{"formula": "beta-gallium nitride", "xc": "DFT (PBEsol)", "volume [Å³ per atom]": 11.4, "expt.": "GaN (P63mc): volume 11.52 Å³/atom (diffraction)"}
{"formula": "GaSc3O", "sg": "Pm-3m", "xc": "DFT (PBEsol)", "density of states within about 0.2 eV of the Fermi level [states/eV per atom]": 0.577, "shear modulus (Hill average) [GPa]": 75.02, "Young's modulus (Hill average) [GPa]": 184.7, "elastic constant C11 [GPa]": 224.6, "elastic constant C12 [GPa]": 59.35, "elastic constant C44 [GPa]": 70.34}
{"formula": "ZnCu4Hf", "sg": "F-43m", "xc": "PET-OMat-S (machine-learned potential)", "formation energy [eV per atom]": -0.14}
{"formula": "Al3TaTi2", "sg": "P2/m", "xc": "optB88-vdW", "density of states within about 0.2 eV of the Fermi level [states/eV per atom]": 0.666}
{"formula": "V2TiSb", "sg": "P4_2/mmc", "xc": "DFT (r2SCAN)", "density of states within about 0.2 eV of the Fermi level [states/eV per atom]": 1.219}
{"formula": "AlCuTa", "sg": "Imma", "xc": "DFT (r2SCAN)", "volume [Å³ per atom]": 14.3}
{"formula": "Lu4N2O3", "sg": "C2/m", "xc": "MACE-MPA-0 (machine-learned potential)", "lowest optical phonon at the zone centre (negative if imaginary) [cm⁻¹]": 73.74}
{"formula": "Al3InSc2N6", "sg": "P-3m1", "case": "-0.8% (0001) biaxial strain", "xc": "hybrid DFT (HSE06)", "theoretical band gap [eV]": 2.38}
{"formula": "Bi2Ba2O2S3", "sg": "C2/m", "case": "-2.25% biaxial strain in (100), no Poisson relaxation", "xc": "r²SCAN+D3(BJ)", "theoretical smallest direct gap [eV]": 2.094}
{"formula": "AlGa2BP4", "sg": "R3m", "case": "keeping the Ga2AlBAs4 lattice", "xc": "hybrid DFT (HSE06)", "theoretical band gap [eV]": 1.33}
{"formula": "AlIrHfMg", "sg": "F-43m", "xc": "SCAN", "hole mass (harmonic mean over directions) [m_e]": 0.589}
{"formula": "Rh3V", "sg": "R-3m", "xc": "r²SCAN+SOC", "volume [Å³ per atom]": 13.4, "expt.": "Rh3V (Pm-3m): volume 13.55 Å³/atom (diffraction)"}